DFT results

When undoped Sc2S3 (Fddd) is measured, the band gap is 2.78 eV. At the GGA-PBEsol level, Co substituting for Sc in Sc2S3 (R-3c) (1 in 16) shows a computed widest gap near the Fermi level of 0.721 eV and a computed gap between filled and empty levels of 0.721 eV.

According to r2SCAN+D3(BJ), Sr(Ca) in trigonal Ca2Bi2Se5 (P-3m1) (on 1 of 8 sublattice sites) has a computed widest gap near the Fermi level of 1.198 eV and a computed gap between filled and empty levels of 1.198 eV.

When GaAlO3 (alloy, R-3c) is measured, the band gap is 6.45 eV (film, XPS energy-loss onset). At the GGA-PBEsol level, neutral Va(Al) (site 3 of 3) in monoclinic GaAlO3 (Cm) (30-atom simulation cell) shows a computed widest gap near the Fermi level of 2.478 eV and a computed gap between filled and empty levels of 0.000 eV.

At the DD-r2SCANH level, Se(S) (next to 1 Cu and 1 S) in orthorhombic CsCuS4 (P2_12_12_1) (on 1 of 32 sublattice sites) shows a computed widest gap near the Fermi level of 3.180 eV and a computed gap between filled and empty levels of 3.180 eV.